Calculated properties

We ran r2SCAN meta-GGA on Hg3MgS2Te2 in Pm (biaxial ε_∥ = -0.8%, (001) plane) (remark: without LO-TO splitting) and found that its maximum zone-center phonon frequency (no LO-TO splitting) is 344 cm^-1.
We ran r2SCAN meta-GGA on HfSnO4 in C2/c (+1.5% biaxial strain in the (100) plane, other dimensions held) and found that its strain energy is 7.500 meV/atom and its mean in-plane stress σ_∥ (positive = tensile) is 6.792 GPa.
We ran PET-OMat-S (machine-learned potential) on GeSiS4 in I-4 and found that its compression modulus is 21 GPa.
We ran GGA-PBEsol on Al2GaAgCa in I4mm and found that its ρλ along the c-axis is 13.92 10⁻¹⁶ Ω m².
We ran r2SCAN meta-GGA on ZrGe2CuN in P4/mmm and found that its lowest Γ-point phonon frequency excluding acoustic modes (imaginary reported as negative) is -339.3 cm^-1.
When Ga3InPt4Ge4 in P-43m is calculated with r2SCAN meta-GGA, the calculated density is 10.54 g/cm^3, the mean NN distance is 2.585 Å, the unit-cell parameter a is 6.034 Å and the ⟨d_NN⟩ (In site, 4-fold coordination) is 2.699 Å.
We ran r2SCAN meta-GGA on SnPbSSe in P2/m (-1% uniaxial deformation along [100]) and found that its lowest Γ-point phonon frequency excluding acoustic modes (imaginary reported as negative) is -83.49 cm^-1.
When Sn3TiC4 in R3m is calculated with HSEsol, the calculated band gap E_g is 1.61 eV.
When Cu2AgAu in P4/mmm is calculated with GGA-PBEsol, the lowest Γ-point phonon frequency excluding acoustic modes (imaginary reported as negative) is 103.1 cm^-1.
We ran r²SCAN+rVV10 on NiZrO3 in R-3 (+1.5% biaxial strain in the (10-10) plane) and found that its total magnetic moment per atom is 0.40 μB/atom.
When SnVS3Te in P3m1 is calculated with r²SCAN+D3(BJ), the density of states within about 0.2 eV of the Fermi energy is 0.610 states/eV per atom, the electron spin polarization in an energy window around E_F is 67.40 % and the highest spin magnetic moment among all atomic sites is 1.484 μB.
When Na2KCsTe2 in P4mm (biaxial ε_∥ = -1.2%, (110) plane) is calculated with r2SCAN meta-GGA, the mean atomic volume is 37.6 Å³ per atom.
We ran r2SCAN meta-GGA on PbCsBr3 in I4/mcm ((110)-plane biaxial strain: +1.6%, cell clamped out of plane) and found that its mean NN distance is 3.173 Å, its minimum first-shell coordination distance d_min of Pb is 2.998 Å and its d_max from Pb to its first coordination shell is 3.061 Å.
We ran r2SCAN meta-GGA on CuPd3 in Pmmm and found that its lowest Γ-point phonon frequency excluding acoustic modes (imaginary reported as negative) is 89.56 cm^-1, its λ is 0.456 and its electron MFP at 300 K is 8.862 nm.
When Ga3Ba4Si5 in P3m1 is calculated with r2SCAN meta-GGA, the density of states within about 0.4 eV of the Fermi energy is 0.384 states/eV per atom, the maximum zone-centre phonon frequency ω_max of the modelled cell is 389.7 cm^-1 and the E_mix (ref. BaSi2 and BaGa2, both P-3m1) is -41.44 meV/atom.
When MgLi2Cl4 in Cmmm is calculated with TM, the formation energy per atom is -1.98 eV per atom.
We ran GGA-PBEsol on WCs3O3F3 in R3 and found that its formation energy per atom is -2.57 eV per atom.
We ran MACE-MPA-0 (machine-learned potential) on Ga2Ag3Ca in Cmmm and found that its Voigt–Reuss–Hill shear modulus is 26.85 GPa, its modulus of elasticity (Hill average) is 70.10 GPa, its Hill-averaged Poisson ratio is 0.305, its longitudinal wave speed c_L in a polycrystal is 3.734 km/s, its isotropic aggregate V_S is 1.977 km/s and its θ_D from elastic constants is 241.3 K.
When SrAl2O4 in Pnma (at 2.5 GPa) is calculated with r2SCAN meta-GGA, the calculated band gap E_g is 5.19 eV. Measurements on SrAl2O4 (P21) at ambient pressure find a band gap of 6.5 eV.
When TiRh2Ge2 in I4/mmm (+1% biaxial strain in the (001) plane) is calculated with TM, the calculated band gap E_g is 0.00 eV.
When Mg2GaPN4 in Pmn21 is calculated with PET-MAD-S 1.6 (machine-learned potential), the formation energy per atom is -1.00 eV per atom.
We ran r2SCAN meta-GGA on MgGeN2 in R3m (+1% uniaxial deformation along [0001]) and found that its calculated band gap E_g is 0.60 eV. When MgGeN2 (Pna21) is measured, the band gap is 4.28 eV (film, optical transmittance).
When InGaSrS4 in P4/nbm is calculated with r²SCAN0, the calculated band gap E_g is 4.43 eV.
We ran r²SCAN+D3(BJ) on CaRb2Br2I2 in I4/mmm and found that its mean atomic volume is 41.3 Å³ per atom.